Calculated properties

Q: What does PBE give for hcp Ru [P63/mmc]?
A: The average volume per atom is 13.8 A^3/atom.
Experimentally, it has a volume of 13.55 Å³/atom (diffraction).

Q: What does MACE-MPA-0+D3(BJ) (machine-learned potential) give for antiperovskite Ti₃AlN (+3% uniaxial strain parallel to [110])?
A: The average volume per atom is 13.8 A^3/atom.

Task: estimate the PET-OMAD-S (machine-learned potential) result for chalcopyrite ZnGeAs₂.
Answer: average volume per atom 22.4 A^3/atom
When it is measured, the volume is 22.40 Å³/atom (diffraction).

Task: estimate the LDA result for ScSb₃SeTe₅ [#6].
Answer: average volume per atom 29.4 A^3/atom